Simulation summary

[MACE-MPA-0 (machine-learned potential)] U2CuAuSn2 (P-6m2, hexagonal), (1,1) superlattice: bulk modulus = 95 GPa
[PET-MAD-S 1.6 (machine-learned potential)] Sc2TaNbN4 (R3m), 1 + 1 superlattice: bulk modulus = 255 GPa
[PET-OMat-S (machine-learned potential)] ZnCrN2 (P6_3mc, hexagonal): bulk modulus = 248 GPa
[r2SCAN] ordered Cs0.5Rb0.5Mg0.5Cd0.5Sb (Pmm2, orthorhombic), (1,1) superlattice: bulk modulus = 20 GPa
[MACE-MPA-0 (machine-learned potential)] Fe4MnCoPt4Ni2 (P4mm, tetragonal), (1,1) superlattice: bulk modulus = 203 GPa
[EAM (force field)] Ti2TaWMo2Co2 (Pmm2, orthorhombic), (1,1) superlattice (remark: doubtful: it relaxed to a cell whose proportions differ from the given one's by over 8%): bulk modulus = 173 GPa
[MACE-MPA-0 (machine-learned potential)] WIrCo2 (Amm2, orthorhombic): bulk modulus = 307 GPa
[PET-OMat-S (machine-learned potential)] TiFeIrGa (F-43m, cubic): bulk modulus = 200 GPa
[EAM (force field)] PdAg2Au2 (Pmmn), 2 + 2 superlattice: bulk modulus = 133 GPa
[MACE-MPA-0 (machine-learned potential)] Nb5RuSiGe (P-4m2, tetragonal), (2,2) superlattice: bulk modulus = 204 GPa
[PBEsol] Cs2AuCuSe2 (C2/m, monoclinic): bulk modulus = 16 GPa
[PET-OMat-S (machine-learned potential)] Sb3Te2 (R-3m, rhombohedral) (remark: doubtful: it relaxed to a cell whose proportions differ from the given one's by over 8%): bulk modulus = 38 GPa
[HSE06] CaF2-type NiSi2: bulk modulus = 160 GPa
[vdW-DF-cx] B1 InSb: bulk modulus = 53 GPa; vs experiment: InSb (F-43m): bulk modulus 48.1 GPa (single crystal, 0 K, ultrasonic pulses)
[MACE-MPA-0+D3(BJ) (machine-learned potential)] wurtzite InP (P6_3mc, hexagonal): bulk modulus = 68 GPa; vs experiment: InP (cubic, F-43m): bulk modulus 71 GPa
[PET-OMat-S (machine-learned potential)] Zr6PtPd (Pm-3, cubic): bulk modulus = 116 GPa
[SevenNet-l3i5 (machine-learned potential)] TaNbCr4 (F-43m): bulk modulus = 225 GPa
[r2SCAN] C15 TaV2 (Fd-3m, cubic): bulk modulus = 207 GPa; vs experiment: bulk modulus 200 GPa (C15, at low temperatures)
[MACE-MPA-0 (machine-learned potential)] LuScMn2Ru2Ge4 (C222, orthorhombic): bulk modulus = 130 GPa
[PET-OMat-S (machine-learned potential)] TiNbAl2 (P4/mmm, tetragonal), (3,3) superlattice: bulk modulus = 126 GPa
[PET-OMat-S (machine-learned potential)] HfCu3 (Pm-3m): bulk modulus = 121 GPa
[PET-OMat-S (machine-learned potential)] LaCoGa2Bi (P4/mmm): bulk modulus = 63 GPa
[SevenNet-0 (machine-learned potential)] Sc3SiS2 (Immm, orthorhombic): bulk modulus = 83 GPa
[r2SCAN] FeCoRuGe (F-43m), 1 + 1 superlattice: bulk modulus = 223 GPa
[PET-OMAD-S (machine-learned potential)] YScC3N6 (P2_1/m, monoclinic), (2,2) superlattice: bulk modulus = 110 GPa
[PET-OMat-S (machine-learned potential)] ScCo2Al2 (I4/mmm, tetragonal): bulk modulus = 112 GPa
[PET-OMat-S (machine-learned potential)] CaCe3Se2S2 (Pmm2), 2 + 2 superlattice: bulk modulus = 59 GPa
[PET-OMat-S (machine-learned potential)] ordered ZnTe0.25S0.25Se0.5 (P222_1, orthorhombic), (2,2) superlattice: bulk modulus = 54 GPa
[r2SCAN] CuInSeS (Pmm2), 1 + 1 superlattice: bulk modulus = 68 GPa
[PET-MAD-S 1.6 (machine-learned potential)] Ba2HgSn (P4/mmm, tetragonal): bulk modulus = 34 GPa
[PBEsol] ordered PdAl0.5Ga0.5 (P4/mmm, tetragonal), (2,2) superlattice: bulk modulus = 163 GPa
[PBEsol] Sc4SbAsS2 (R-3m, rhombohedral), (1,1) superlattice: bulk modulus = 93 GPa